Computed values

## FeNiB2 (I41md)
MACE-MPA-0 (machine-learned potential) results
atomic volume: 7.8 Å^3/atom

## cubic perovskite ZrBaO₃
optB88-vdW results
atomic volume: 15.2 Å^3/atom
experiment: volume 14.73 Å³/atom (diffraction)